{"compound": "HfYbO3", "space_group": "Pnma", "method": "r²SCAN", "density ρ [g/cm^3]": 10.45, "energy relative to the most stable decomposition products [meV/atom]": -32, "atomisation energy per atom [eV/atom]": 7.00}
{"compound": "GaInS3", "space_group": "P3m1", "method": "G0W0 with spin-orbit coupling", "calculated VBM–CBM gap [eV]": 2.29, "observed": "GaInS3 (P61): band gap 2.73 eV (imaging spectroscopic ellipsometry)"}
{"compound": "CaNH", "space_group": "Pnma", "method": "r2SCAN, of the electrons alone, at long wavelengths", "RI": 2.099, "birefringence": 0.123}
{"compound": "ReNb", "space_group": "Pm-3m", "method": "isotropic Eliashberg theory in PBEsol", "superconducting Tc within the isotropic approximation to Eliashberg theory [K]": 0.0, "observed": "ReNb (phase not stated): superconducting temperature 3.8 K (not the cubic chi phase)"}
{"compound": "PdNa2Te2", "space_group": "Cmc2_1", "method": "r²SCAN", "atomic volume [Å³ per atom]": 27.5}
{"compound": "RhScPr2O6", "space_group": "P2_1/c", "method": "r²SCAN", "ΔHf [eV/atom]": -3.05}
{"compound": "CaLi4SeS2", "space_group": "R-3m", "system": "temperature: 300, bands: hse06, carriers: holes, doping: 19", "method": "AMSET (r2SCAN's bands fitted to HSE06's, with spin-orbit coupling)", "relative contribution of polar optical phonons to hole scattering in the pure crystal at 300 K [%]": 90, "hole POP scattering rate at 300 K (undoped crystal) [per ps]": 80.4, "Seebeck coefficient calculated with AMSET at 300 K and a hole concentration of 10¹⁹ cm⁻³ [μV K⁻¹]": 289}
{"compound": "BaCsI3", "space_group": "Pnma", "method": "r2SCAN+rVV10", "ΔHf [eV/atom]": -1.97}
{"compound": "Hf3Sb", "space_group": "I-4", "method": "r²SCAN", "calculated VBM–CBM gap [eV]": 0.00}
{"compound": "TlInS2", "space_group": "P63/mmc", "method": "r2SCAN+rVV10, averaged at 300 K", "avg. mh* [m0]": 0.40}
{"compound": "Li7Pd4Ga5", "space_group": "P-43m", "method": "r²SCAN", "hyperbolic bandwidth [eV]": 0.00, "CIELAB chroma": 10, "L*": 87, "CIE a*": 8, "CIELAB b*": 6, "minimum plasma frequency over polarization directions [eV]": 6.37}
{"compound": "Ti4CNH2", "space_group": "R-3m", "method": "r²SCAN", "room-temperature resistivity [micro-ohm cm]": 42.8}
{"compound": "monoclinic Cu2SiS3", "space_group": "Cc", "method": "r²SCAN", "electron density-of-states effective mass [m0]": 0.32, "minimum directional electron effective mass [m0]": 0.23, "heaviest principal electron mass [m0]": 0.43, "energy separation to the next conduction band at the CBM [eV]": 0.62, "DOS effective mass md* for holes [m0]": 2.05, "effective hole mass mh* along the direction of smallest mass [m0]": 0.68}
{"compound": "Sb2AsO8P", "space_group": "P2_1/m", "method": "r²SCAN", "electron density-of-states effective mass [m0]": 2.15, "minimum directional electron effective mass [m0]": 0.75, "heaviest principal electron mass [m0]": 3.01, "energy separation to the next conduction band at the CBM [eV]": 0.05, "DOS effective mass md* for holes [m0]": 3.23, "effective hole mass mh* along the direction of smallest mass [m0]": 0.52}
{"compound": "LiAlSiS4", "space_group": "I-4", "method": "r2SCAN, for one domain at 0 K", "magnitude of d33 along [001] [pC/N]": 0.0}
{"compound": "K2TlAsS3", "space_group": "P213", "method": "r2SCAN+rVV10", "calculated Eg^dir [eV]": 2.55}
{"compound": "CuYBaSe3", "space_group": "Cmcm", "method": "r2SCAN+rVV10", "remark": "without LO-TO splitting", "highest Γ-point phonon frequency [cm^-1]": 210}
{"compound": "vacancy-ordered double perovskite HfRb2Br6", "method": "r2SCAN+rVV10", "Fröhlich coupling constant for electrons": 7.02, "hole Fröhlich coupling constant α": 6.45, "static relative permittivity εs entering the polaron model": 7.3, "average LO phonon energy [meV]": 15}
{"compound": "SnTlClF2", "space_group": "Amm2", "method": "rev-vdW-DF2", "calculated VBM–CBM gap [eV]": 1.43}
{"compound": "NbZrB4", "space_group": "P6/mmm", "method": "r²SCAN", "room-temperature resistivity [micro-ohm cm]": 6.6}
{"compound": "ThSe (thorium monoselenide)", "space_group": "Fm-3m", "method": "r²SCAN", "net magnetization [μB/atom]": 0.00}
{"compound": "SnMnCo2", "space_group": "Fm-3m", "method": "PBE", "net magnetization [μB/atom]": 1.26, "observed": "saturation moment per atom 1.25 μB (L2_1 Heusler, magnetic measurements)"}
{"compound": "BeNaAs", "space_group": "P6_3/mmc", "method": "r2SCAN+rVV10, averaged at 300 K", "avg. mh* [m0]": 0.507}
{"compound": "KN3", "space_group": "C2/m", "method": "r²SCAN", "optical dielectric constant": 2.42, "lowest zone-centre optical mode frequency [cm^-1]": 119, "highest zone-centre vibrational frequency including the LO shift [cm^-1]": 2232, "observed": "KN3 (I4/mcm): electronic permittivity 2.3"}
{"compound": "Tc3Re", "space_group": "P-6m2", "method": "linear response in PBEsol", "electron-phonon coupling constant λ": 0.82}
{"compound": "SnZr2Sb3", "space_group": "P-4m2", "method": "r²SCAN", "density ρ [g/cm^3]": 7.61, "DOS(EF) [per eV per atom]": 0.33}
{"compound": "elpasolite GaNaRb2F6", "method": "r²SCAN", "density ρ [g/cm^3]": 4.26, "energy relative to the most stable decomposition products [meV/atom]": -51, "atomisation energy per atom [eV/atom]": 4.16}
{"compound": "Na2PdCl5", "space_group": "C2/m", "system": "wavelength: 633, thickness: 10", "method": "r2SCAN+rVV10", "CIELAB b*": 18, "CIELAB chroma": 18, "flat-surface solar absorptance [%]": 67, "VLT of a 10 nm film [%]": 83, "hyperbolic bandwidth [eV]": 1.89}
{"compound": "BeHI", "space_group": "Cmc2_1", "method": "r2SCAN+rVV10", "net magnetization [μB/atom]": 0.00}
{"compound": "LiBH4 (lithium borohydride)", "space_group": "Cc", "system": "no spin", "method": "r²SCAN", "density ρ [g/cm^3]": 0.73, "atomisation energy per atom [eV/atom]": 3.21, "observed": "LiBH4 (orthorhombic, Pnma): density 0.669 g/cm³ (298 K, from X-ray cell)"}
{"compound": "SnSiO4", "space_group": "I4_1/amd", "method": "r²SCAN", "net magnetization [μB/atom]": 0.00}
{"compound": "Sr7W4O19", "space_group": "C2", "method": "r²SCAN", "remark": "without LO-TO splitting", "highest Γ-point phonon frequency [cm^-1]": 884}